SmMnB4 (Pbam): theory against experiment

Volume. Calculations give 10.16 Å³/atom with DFT-r2SCAN and 9.97 Å³/atom with DFT-PBE. Experiment gives 10.02 Å³/atom (diffraction).